Q: What does PBE give for TaVC₂ [No. 187] (+2% uniaxial strain along [0001])?
A: The ⟨ε_⊥⟩ is -0.562 %.

Q: What does PBEsol give for ordered AgIn₀.₅Ga₀.₅S₂ [No. 82]?
A: The density is 4.903 g cm⁻³, the mean NN distance is 2.368 Å, the lattice parameter a is 5.722 Å, the lattice constant c is 10.93 Å and the average S-site bond length (4 nearest neighbors) is 2.445 Å.

Measurements on MgAg (Pm-3m) find a volume of 18.00 Å³/atom (diffraction).
Q: What does PET-MAD-S 1.6 (machine-learned potential) give for B2 MgAg [Pm-3m]?
A: The volume is 18.0 Å^3/atom.

Q: What does PBEsol+D3(BJ) give for ordered InGa₀.₅Al₀.₅O₃ [No. 146]?
A: The CBM effective mass is 0.23 mₑ.

Task: estimate the PBEsol result for YScSi2O7 [C2] (+2.4% biaxial strain in the (001) plane) (remark: without LO-TO splitting).
Answer: highest optical phonon frequency at Γ 1012 1/cm

Q: What does PBEsol give for diamond (C) (+1.8% shear strain between [110] and [001])?
A: The mean NN distance is 1.528 Å, the shortest C–neighbor distance in the first coordination shell is 1.528 Å and the maximum distance from C to its first-shell neighbors is 1.550 Å.

Q: What does PBEsol give for Al₃C₂Si [No. 194]?
A: The C33 is 228.6 GPa and the C44 is 41.54 GPa.

Q: What does SevenNet-l3i5 (machine-learned potential) give for ordered AlSb₀.₂₅As₀.₇₅ [No. 38]?
A: The lowest Γ-point phonon frequency excluding acoustic modes (imaginary reported as negative) is 64.90 1/cm.

Task: estimate the PET-OMat-S (machine-learned potential) result for HgBe₃S₂Te₂ [No. 156] (remark: doubtful: it relaxed to a cell whose proportions differ from the given one's by over 8%; without LO-TO splitting).
Answer: highest optical phonon frequency at Γ 692 1/cm

Q: What does LDA give for beta1-Cu₃Al [No. 225]?
A: The volume is 11.6 Å^3/atom.

Q: What does PBE give for Ag₄In₇Sn [No. 215]?
A: The calculated band gap is 0.00 eV.

Task: estimate the PBE result for Rb₃BrI₂ [No. 164] (on the lattice of K3BrI2).
Answer: m_h* (harmonic average over directions) 1.219 mₑ

Q: What does PET-OMat-S (machine-learned potential) give for TaTiSi₂ [No. 166]?
A: The G_Hill is 35.42 GPa, the Young's modulus E in the Hill approximation is 97.24 GPa, the C11 is 183.9 GPa, the C12 is 81.23 GPa, the C13 is 118.1 GPa and the C33 is 141.9 GPa.

Task: estimate the PBEsol result for a free-standing 2D crystal of Bi₃SbS₆.
Answer: mean NN distance 2.710 Å, separation of the outermost nuclei along the surface normal 6.575 Å, lattice parameter a 3.954 Å, b-axis lattice constant 6.872 Å and average first-shell bond length around the S site 2.819 Å

Task: estimate the LDA result for Si11C [Pm] (+1% biaxial strain in the (001) plane, other dimensions held).
Answer: density of states within about 0.4 eV of the Fermi energy 0.060 states/eV per atom

Q: What does LDA give for Sc2GaAlO6 [P-6m2] (at 16 GPa)?
A: The volume is 9.7 Å^3/atom.

In the lab, GaAsO4 (P3121) shows a formation enthalpy of -240.6 kcal/mol, or -1.739 eV/atom (298 K).
Q: What does LDA give for α-GaAsO4 [P3121] (remark: doubtful: it includes the strain energy of another functional's geometry)?
A: The formation enthalpy is -1.57 eV atom⁻¹.

Q: What does HSE06 give for ordered Hf₀.₂₅Ti₀.₇₅O₂ [No. 21]?
A: The calculated minimum direct band gap is 3.745 eV.

Q: What does PBE give for Ta2AuLi [Pmmm]?
A: The density is 13.98 g cm⁻³, the mean NN distance is 2.738 Å, the lattice parameter a is 2.871 Å, the b-axis lattice constant is 4.235 Å, the lattice constant c is 5.526 Å and the average Li-site bond length (12 nearest neighbors) is 2.869 Å.

Task: estimate the r2SCAN0 result for Cs2TeSe2 [Cmc21] (+0.8% uniaxial strain along [010]).
Answer: calculated minimum direct band gap 2.427 eV

Q: What does WC give for PtCu₆Al [No. 166]?
A: The density of states within about 0.2 eV of the Fermi energy is 0.345 states/eV per atom.

Task: estimate the PBE result for ordered ScTaAl₁.₅Ga₀.₅Si₂ [No. 5] (-2% biaxial strain in the (001) plane).
Answer: volume 16.1 Å^3/atom

Q: What does r2SCAN give for InGa₅N₆ [No. 156] (+3% biaxial strain in the (0001) plane)?
A: The (0001) out-of-plane strain is -1.524 %.

Q: What does PBE give for cubic double perovskite ScPb₂TaO₆?
A: The volume is 13.8 Å^3/atom.

Q: What does WC give for ZrMg [No. 221]?
A: The volume is 21.3 Å^3/atom.

Q: What does LDA give for AlB₃N₄ [No. 44] (at 0.5 GPa) (remark: doubtful)?
A: The m_h* (harmonic average over directions) is 1.113 mₑ.

In the lab, TaN (B35 type, P6/mmm) shows a formation enthalpy of -59 kcal/mol (298 K).
Task: estimate the r2SCAN result for cubic TaN.
Answer: formation enthalpy -0.97 eV atom⁻¹

In experiments on unstrained TlBiS2 (R-3m), the volume is 26.59 Å³/atom (295 K, diffraction).
Q: What does PBE give for TlBiS₂ [No. 166] (+0.75% biaxial strain in the (0001) plane)?
A: The volume is 28.1 Å^3/atom.

Task: estimate the HSE06@PBE result for a free-standing 2D crystal of BiSbTe₃ (remark: doubtful).
Answer: electron affinity χ 4.28 eV

Q: What does PBE give for ordered Cd₀.₅Zn₀.₅S₀.₅Se₀.₅ [No. 156] (-1.2% biaxial strain in the (0001) plane)?
A: The strain energy per atom is 2.576 meV atom⁻¹ and the average of the two in-plane principal stresses (tension taken as positive) is -1.248 GPa.

Q: What does PBE give for ordered Sn₀.₂₅Ge₀.₂₅Si₀.₅O₂ [No. 1] (+1.5% biaxial strain in the (001) plane)?
A: The volume is 17.7 Å^3/atom.

Q: What does PBE give for a free-standing 2D crystal of CuF₂ (-1.2% biaxial strain in its plane)?
A: The E_vac − E_VBM is 7.68 eV.